DFT results

Formula, Symmetry, lab value, Theory, Remark, Highest zone-center phonon [cm-1]
tetragonal Na₃SbS₄, P4̄2₁c, -, optB88-vdW, without LO-TO splitting, 368
zircon-type YVO₄, -, "highest zone-centre phonon 891 cm⁻¹ (powder, FT-Raman)", PBE+U, without LO-TO splitting, 876
2H-WSe₂, P6₃/mmc, highest zone-centre phonon 310 cm⁻¹ (resonant Raman scattering), r²SCAN+rVV10, without LO-TO splitting, 310
rhombohedral Bi2Te3, R-3m, "highest zone-centre phonon 134 cm⁻¹ (tetradymite, Raman spectroscopy)", vdW-DF2, without LO-TO splitting, 125
brucite Mg(OH)₂, P3̄m1, "highest zone-centre phonon 3697 cm⁻¹ (brucite, powder, FTIR)", PBE0, without LO-TO splitting, 3903
Cs2SnI6, Fm-3m, -, r²SCAN+D4, without LO-TO splitting, 160
alpha-Cr₂O₃, -, -, vdW-DF-cx, without LO-TO splitting, 639
monoclinic GaTe, -, "highest zone-centre phonon 280 cm⁻¹ (monoclinic layered, 300 K, Raman spectroscopy)", RPBE, it relaxed far from the starting structure; without LO-TO splitting, 262
monoclinic KPb₂Cl₅, P2₁/c, -, PBE+D3, it relaxed far from the starting structure; without LO-TO splitting, 213
Na2Ti3O7, P21/m, -, revTPSS, without LO-TO splitting, 884
zinc-blende AlP, F-43m, zone-centre TO phonon 13.2 THz, B3LYP, without LO-TO splitting, 432
spinel ZnCo₂O₄, -, "ZnCo2O4 (spinel, Fd-3m): highest zone-centre phonon 686.31 cm⁻¹ (A1g, Raman-active modes only, cation-disordered electrodeposited film)", rev-vdW-DF2, without LO-TO splitting, 696